First-principles data

compound	space group	case	theory	remark	result	experimental value
Ta2Ti3C2N3	P-6m2, no. 187	-	PBEsol	-	density of states within about 0.2 eV of the Fermi energy 0.757 states/eV per atom; spin polarization P close to the Fermi level -1.18 %; Hill shear modulus 129.4 GPa; isotropic Young's modulus in the Voigt–Reuss–Hill (VRH) scheme 336.8 GPa; C11 525.4 GPa; C12 172.1 GPa	-
Rb2AgTlI4	P2/m, no. 10	-	HSE06	-	mean Ag-site bond distance (CN = 6) 3.335 Å	-
Cd2MnI5Cl	Cm	-1.5% uniaxial strain along [100]	HSE06	-	largest local spin magnetic moment μ_spin 4.578 Bohr magnetons	-
zinc-blende GaN	F-43m, no. 216	(110)-plane biaxial strain: -3%	PBEsol+D3(BJ)	-	volume 11.2 Å³ per atom	unstrained GaN (P63mc): volume = 11.52 Å³/atom (diffraction)
Cs2NaRhCl6	P-3m1	-	PBEsol	-	hole eff. mass (directional harmonic avg.) 3.745 m0; Hill shear modulus 6.30 GPa; isotropic Young's modulus in the Voigt–Reuss–Hill (VRH) scheme 15.26 GPa; C11 23.23 GPa; C12 6.76 GPa	-
ScGaAl2N4	Cmmm	-	PBEsol	without LO-TO splitting	highest optical phonon frequency at Γ 737 1/cm	-
CaMoO4	Cmcm	-	LDA	-	volume 13.6 Å³ per atom	CaMoO4 (I41/a): volume = 12.98 Å³/atom (diffraction)
TiRhZn	P4mm, no. 99	-	PET-OMat-S (machine-learned potential)	without LO-TO splitting	highest optical phonon frequency at Γ 272 1/cm	-
InGa2P3	Cc, no. 9	-	r2SCAN+D3(BJ)-ATM	doubtful: it includes the strain energy of another functional's geometry	ΔHf -0.46 eV atom⁻¹	-
Re3C	P-6m2, no. 187	-	HSE06	-	volume 12.2 Å³ per atom	-
HfMo	Cmme, no. 67	in the TiMo lattice	rSCAN	-	density of states within about 0.2 eV of the Fermi energy 0.963 states/eV per atom; Fermi-surface average of vF 4.469 10⁵ m/s	-
CeNiO3	R-3c, no. 167	-	r²SCAN	doubtful	Hill shear modulus 49.55 GPa; isotropic Young's modulus in the Voigt–Reuss–Hill (VRH) scheme 134.7 GPa; C11 240.9 GPa; C12 178.9 GPa; C13 103.7 GPa; C33 208.9 GPa	-
Rb2Cu2HfS4	C222	+1.5% uniaxial strain along [001]	HSEsol	-	wavenumber of the lowest-lying optical phonon at the Brillouin zone centre (negative if imaginary) 49.39 1/cm	-
Mg3HgS2Se2	Pmm2	-	HSE06	-	theoretical E_gap 2.27 eV	-
Cd6S2Se3Te	P3m1, no. 156	-	PBEsol	-	ΔHf -0.54 eV atom⁻¹	-
ordered AlP0.6Sb0.4	I-4m2, no. 119	-	mTASK	doubtful	hole eff. mass (directional harmonic avg.) 0.319 m0	-
Sr3AuN	Pm-3m, no. 221	-	r²SCAN	-	volumetric mass density 5.726 g cm⁻³; ⟨dNN⟩ 2.794 Å; lattice constant a 5.160 Å; mean Sr-site bond distance (CN = 2) 2.580 Å	-
HfSnS4	P3m1	-	HSE06+D3	-	lattice constant a 3.632 Å; c lattice constant 12.16 Å; volumetric mass density 5.083 g cm⁻³; ⟨dNN⟩ 2.544 Å; minimum first-shell distance around S 2.536 Å; maximum first-shell S–neighbour separation r_max 2.553 Å	-
MgScIrPt	P4mm, no. 99	-	PBEsol	-	density of states within about 0.2 eV of the Fermi energy 0.281 states/eV per atom; Hill shear modulus 58.91 GPa; isotropic Young's modulus in the Voigt–Reuss–Hill (VRH) scheme 156.8 GPa; C11 192.6 GPa; C12 153.0 GPa; C13 114.7 GPa	-
In3GaSe2S2	R3m, no. 160	(0001)-plane biaxial strain: -1%	N12-SX	-	theoretical E_gap 1.82 eV	-
Y2Si2S7	C2/m, no. 12	-	HSE06	-	theoretical smallest valence-to-conduction band gap at the same k-point 2.957 eV	-
MgAg2SiS4	I-42m, no. 121	external pressure of 4 GPa	HSE06	-	theoretical smallest valence-to-conduction band gap at the same k-point 2.936 eV	-
LaRhSiN	P4/nmm, no. 129	-	r²SCAN	-	lattice constant a 3.993 Å; c lattice constant 8.246 Å; volumetric mass density 7.172 g cm⁻³; ⟨dNN⟩ 2.075 Å	-
Sr8RuRh3	Pm-3m, no. 221	-	MACE-MPA-0 (machine-learned potential)	-	volume 33.7 Å³ per atom	-